## tetragonal Mn2GeO4 (I-42d, #122)
r²SCAN+U results
largest atomic magnetic moment: 4.08 μB
μ_0M: 0.00 T
energy by which FM order is favored over the best competing order: -45.7 meV per magnetic atom

## monoclinic Li4ZnIrO6 (Cm, #8)
r2SCAN results
largest atomic magnetic moment: 1.06 μB
μ_0M: 0.00 T
energy by which FM order is favored over the best competing order: -17 meV per magnetic atom

## tetragonal Mn4GeAs (P4mm, #99)
r2SCAN results
largest atomic magnetic moment: 3.90 μB
μ_0M: 0.00 T
magnitude of the spin polarization at the Fermi level: 0.0 %
energy by which FM order is favored over the best competing order: -75 meV per magnetic atom

## Co3Ni2Rh (Amm2)
r²SCAN+rVV10 results
largest atomic magnetic moment: 2.06 μB
μ_0M: 1.39 T
magnitude of the spin polarization at the Fermi level: 61 %
energy by which FM order is favored over the best competing order: 153 meV per magnetic atom

## orthorhombic BiCuPd2O6 (Cmmm, #65)
r²SCAN+rVV10 results
largest atomic magnetic moment: 0.45 μB
μ_0M: 0.05 T
magnitude of the spin polarization at the Fermi level: 17 %
energy by which FM order is favored over the best competing order: 7 meV per magnetic atom

## tetragonal Np2IrGa8 (P4/mmm, #123)
r2SCAN results
largest atomic magnetic moment: 3.47 μB
μ_0M: 0.00 T
magnitude of the spin polarization at the Fermi level: 0.0 %
energy by which FM order is favored over the best competing order: -55.2 meV per magnetic atom

## Ca(O2)2 (I4/mcm)
r2SCAN results
largest atomic magnetic moment: 0.27 μB
μ_0M: 0.00 T
energy by which FM order is favored over the best competing order: -12.5 meV per magnetic atom

## rhombohedral AgCuNiF6 (R3, #146)
r²SCAN+U results
largest atomic magnetic moment: 1.63 μB
μ_0M: 0.00 T
energy by which FM order is favored over the best competing order: -190 meV per magnetic atom

## γ-MnO(OH) (P21/c)
PBE results
largest atomic magnetic moment: 3.09 μB
μ_0M: 0.00 T
energy by which FM order is favored over the best competing order: -118 meV per magnetic atom

## orthorhombic LiMnFeO4 (Imma, #74)
r²SCAN+rVV10 results
largest atomic magnetic moment: 3.53 μB
μ_0M: 0.35 T
energy by which FM order is favored over the best competing order: -179 meV per magnetic atom

## rhombohedral LuFe2O4 (R-3m, #166)
r²SCAN+U results
largest atomic magnetic moment: 3.63 μB
μ_0M: 0.00 T
magnitude of the spin polarization at the Fermi level: 0.0 %
energy by which FM order is favored over the best competing order: -12 meV per magnetic atom
experiment: net moment = 0.414 μB/atom (a saturated moment, from the magnetisation)

## rhombohedral GdCl2 (R3m, #160)
r²SCAN+rVV10 results
remark: the magnetic order is undecided
largest atomic magnetic moment: 7.30 μB
μ_0M: 1.20 T
energy by which FM order is favored over the best competing order: 0.0 meV per magnetic atom